Calculated properties

CrWN₂ (P3m1, #156) was studied in DFT-PBE, where its net magnetic moment equals 0.46 μB per atom.

MnSeO₄ (Pnma, #62) was studied in r²SCAN+rVV10 (remark: not the ground state), where its net magnetic moment equals 0.83 μB per atom.

Within DFT-PBEsol, Ru₂PbSrO₆ (I4̄2m, #121) (-0.5% biaxial strain in the (110) plane) is found to have a net magnetic moment of 0.29 μB per atom.

AlMn₂C₂ (Cmmm, #65) (on the lattice of Mn2AlB2) was studied in DFT-PBE, where its net magnetic moment equals 0.57 μB per atom.

Within DFT-PBEsol, CoFe₂Mn (C2/m, #12) is found to have a net magnetic moment of 2.08 μB per atom.

Li2CuW2O8 (P-1) (-1.5% uniaxial strain along [100]) was studied in revPBE, where its net magnetic moment equals 0.08 μB per atom.

Cr₃MnAg₂O₈ (R3m, #160) was studied in DFT-r2SCAN, where its net magnetic moment equals 0.79 μB per atom.

SnCrTe₃ (R3̄, #148) was studied in DFT (LDA), where its net magnetic moment equals 0.60 μB per atom.

Au₄Co₄YLaAs₄ (Pm, #6) (+2% uniaxial strain along [100], other dimensions held) was studied in DFT-PBEsol, where its net magnetic moment equals 0.11 μB per atom.

Within MS2, MoCrN₃F₃ (Cm, #8) is found to have a net magnetic moment of 0.12 μB per atom.

Within DFT-PBEsol, NiMn₃N (Pm3̄m, #221) (+1.5% uniaxial strain along [001]) is found to have a net magnetic moment of 1.46 μB per atom.

Within DFT (LDA), L21 Co₂MnGe (at 8 GPa) is found to have a net magnetic moment of 1.24 μB per atom. Measurements on Co2MnGe (Fm-3m) at ambient pressure find a saturation moment per atom of 1.278 μB (saturation magnetisation).

fct PtCo (at 3 GPa) was studied in DFT-r2SCAN, where its net magnetic moment equals 1.21 μB per atom. Experiment gives PtCo (P4/mmm) at ambient pressure a net moment of 1.2 μB/atom.

MgCoO3 (R-3) was studied in DFT-PBE, where its net magnetic moment equals 0.20 μB per atom.

OsFeSr₂O₆ (P4/mmm, #123) (P4/mmm order with 67% unlike pairs) was studied in DFT-PBE (remark: doubtful), where its net magnetic moment equals 0.52 μB per atom.

rhombohedral Cr₂Se₃ (+2.4% biaxial strain in the (0001) plane, other dimensions held) was studied in DFT-PBE, where its net magnetic moment equals 1.20 μB per atom.

TiV3O8 (Cm) was studied in DFT-r2SCAN, where its net magnetic moment equals 0.25 μB per atom.

La3Ti2AlO9 (P-3m1) was studied in AM05, where its net magnetic moment equals 0.00 μB per atom.

Within DFT (LDA), CrAgSe₂ (R3m, #160) (spins ferromagnetic) is found to have a net magnetic moment of 0.75 μB per atom. When CrAgSe2 (hexagonal delafossite-type, polar R3m) is measured, the saturation moment per atom is 0.7 μB (single crystal, in a saturating field, pulsed-field magnetization).

Within vdW-DF-cx, VFeLa₂O₆ (P4/mmm, #123) is found to have a net magnetic moment of 0.44 μB per atom.

Within optB86b-vdW, FeSb₃ skutterudite (on the lattice of RhSb3) is found to have a net magnetic moment of 0.25 μB per atom.

Within PBE+U, Cs4SrMn3F12 (R-3m) is found to have a net magnetic moment of 0.25 μB per atom.

L12 Ni₃Ge (on the lattice of Ni3Mn) was studied in DFT-PBE, where its net magnetic moment equals 0.00 μB per atom.

Within DFT-PBEsol, CuFeLi₂O₄ (I4̄m2, #119) (-1.5% uniaxial strain along [001], other dimensions held) is found to have a net magnetic moment of 0.46 μB per atom.